Computed values

Task: estimate the revPBE result for 2H-germanium.
Answer: average volume per atom 24.4 Å³/atom
In the lab, Ge (Fd-3m) shows a volume of 22.63 Å³/atom (298 K, diffraction).

Task: estimate the AM05 result for rhombohedral MgAl (space group R-3m, #166) (uniaxial ε_[1-100] = +1.5%, ε⊥ = 0).
Answer: DOS within ~0.2 eV of EF 0.414 states/eV per atom and average Fermi velocity 11.78 10⁵ m/s

Q: What does GFN1-xTB (tight binding) give for hexagonal MoSSe (space group P6_3mc, #186) (+2.4% equibiaxial strain in (0001)) (remark: doubtful: it relaxed to a cell whose proportions differ from the given one's by over 8%)?
A: The average volume per atom is 19.7 Å³/atom.

Q: What does LDA (VWN) give for GeO2 (space group I41/amd)?
A: The computed direct gap Eg,dir is 2.414 eV.
In experiments on GeO2 (rutile, P42/mnm), the band gap is 4.68 eV (10 K, optical absorption).

Task: estimate the LAK result for trigonal GeSiC2 (space group P3m1, #156) (P3m1 atomic arrangement with 38% mixed pairs) (remark: doubtful: it includes the strain energy of another functional's geometry).
Answer: formation enthalpy 0.07 eV/atom

Task: estimate the DFT-PBEsol result for cubic potassium ferrite (space group Fd-3m, #227) (remark: not the ground state).
Answer: average volume per atom 17.8 Å³/atom
Measurements on KFeO2 (Pbca) find a volume of 15.55 Å³/atom (diffraction).

Task: estimate the PET-OMAD-S (machine-learned potential) result for rhombohedral In4P3Sb (space group R3m, #160).
Answer: average volume per atom 27.5 Å³/atom

Q: What does DFT-PBE give for tetragonal Mn2CoPd (space group P4/mmm, #123) (remark: doubtful)?
A: The total magnetic moment per atom is 2.26 μB per atom.